BaCaF2Cl2 in R3m was studied in PBE+D3, where its atomic volume equals 23.5 A^3/atom.

Within PET-MAD-S 1.6 (machine-learned potential), GeSi9C4 in Cm is found to have an atomic volume of 14.0 A^3/atom.

TaSiC2 in R3m was studied in DFT-PBEsol, where its atomic volume equals 12.2 A^3/atom.

Within MACE-MPA-0 (machine-learned potential), CsMgI3 in P6_3/mmc is found to have an atomic volume of 43.1 A^3/atom.

wurtzite GaN was studied in PET-OMAD-S+D3(BJ) (machine-learned potential), where its atomic volume equals 11.2 A^3/atom. Experiment gives GaN (P63mc) a volume of 11.52 Å³/atom (diffraction).

Within AM05, tetragonal PdO in P4_2/mmc is found to have an atomic volume of 12.5 A^3/atom. Experiment gives it a volume of 12.23 Å³/atom (diffraction).

Within SevenNet-0 (machine-learned potential), CuPt-ordered GaAlAs2 in R3m (+3.6% biaxial strain in the (0001) plane) is found to have an atomic volume of 24.8 A^3/atom.

Within MACE-MPA-0 (machine-learned potential), PtPdSi in F-43m is found to have an atomic volume of 17.5 A^3/atom.